bcc Ra: calculated and measured properties

Volume: calculated: r²SCAN 72.65 Å³/atom; GGA-PBEsol 64.91 Å³/atom; r2SCAN+SOC 72.31 Å³/atom; PET-MAD-S 1.6 (machine-learned potential) 75.6 Å³/atom | measured: 68.22 Å³/atom (diffraction)
Cohesive energy: calculated: r²SCAN 1.46 eV/atom | measured: 38.2 kcal/mol, or 1.66 eV per atom
Lattice constant a: calculated: r²SCAN 5.262 Å | measured: 5.15 Å (bcc); 5.148 Å (cI2, 298 K)